Calculated properties

Crystal & Space group & observed & Functional & Result \\
\hline
NaSrP & P6₃/mmc & - & HSE06 hybrid DFT & calculated least direct gap 1.92 eV \\
Rb2Sr3O4 & P-3m1 & - & r2SCAN+U & calculated least direct gap 0.16 eV \\
K₂HgSnS₄ & I-42m & - & HSEsol & calculated least direct gap 2.96 eV; density 4.36 g/cm³; energy above competing phases -4 meV/atom \\
Mn₂VF₆ & P4₂/mnm & - & r2SCAN meta-GGA & calculated least direct gap 1.52 eV \\
CsCl-type CsF & Pm-3m & - & HSE06 hybrid DFT & calculated least direct gap 7.99 eV \\
Rb₂CrF₄ & P2₁/c & - & r2SCAN+U & calculated least direct gap 3.15 eV \\
InOF & Fddd & density = 6.6 g/cm³ & HSE06 hybrid DFT & calculated least direct gap 3.13 eV; density 6.58 g/cm³; energy above competing phases -9 meV/atom \\
TaBr₂F₂ & Cmce & - & HSE06 hybrid DFT & calculated least direct gap 1.92 eV \\
WF₃ & Pm-3m & - & HSE06+D3 & calculated least direct gap 3.85 eV; density 5.89 g/cm³ \\
double perovskite Cs₂NaScCl₆ & Fm-3m & - & HSE06 hybrid DFT & calculated least direct gap 5.54 eV \\
Sn5I12 & P312 & - & HSE06 hybrid DFT & calculated least direct gap 1.02 eV \\
Cs₂AgGaBr₆ & P2₁/m & - & HSE06 hybrid DFT & calculated least direct gap 3.25 eV \\
Na2Fe3O6 & P-1 & - & r2SCAN+U+rVV10 & calculated least direct gap 0.96 eV \\
PbHg₂F₄ & P4/nmm & - & r2SCAN meta-GGA & calculated least direct gap 2.73 eV \\
ScCrS₃ & R-3 & - & r2SCAN+rVV10 & calculated least direct gap 0.87 eV \\
TlSi₂BTe₆ & P1 & - & HSE06 hybrid DFT & calculated least direct gap 2.10 eV \\
TiO₂ & C2/m & TiO2 (anatase, I41/amd): smallest direct gap = 3.98 eV (experiment quoted from earlier work); TiO2 (rutile, P42/mnm): density = 4.26 g/cm³ (specific gravity) & r2SCANh & calculated least direct gap 4.41 eV; density 3.45 g/cm³; energy above competing phases 56 meV/atom \\
KSr₂Tl & Fm-3m & - & HSE06 hybrid DFT & calculated least direct gap 0.21 eV \\
K₂CmF₆ & Immm & - & r2SCAN meta-GGA & calculated least direct gap 0.63 eV \\
LiInP₂O₇ & P2₁ & density = 3.58 g/cm³ (monoclinic, calculated from lattice parameters) & HSE06 hybrid DFT & calculated least direct gap 6.22 eV; density 3.48 g/cm³; energy above competing phases -29 meV/atom \\
K₃Lu₃Pt₂S₁₀ & Cm & - & HSE06 hybrid DFT & calculated least direct gap 2.24 eV \\
YScSi2O7 & C2 & - & HSE06 hybrid DFT & calculated least direct gap 6.78 eV \\
FeTeI & I2₁2₁2₁ & - & r2SCAN+rVV10 & calculated least direct gap 0.70 eV \\
Cs₂K₃TlO₄ & P2₁/m & - & r2SCAN meta-GGA & calculated least direct gap 2.05 eV \\